Sm2EuBeO5 (P21/c): theory against experiment

### Volume
| source | value | notes |
|---|---|---|
| r²SCAN | 12.25 Å³/atom | calculated |
| lab | 12.15 Å³/atom | diffraction |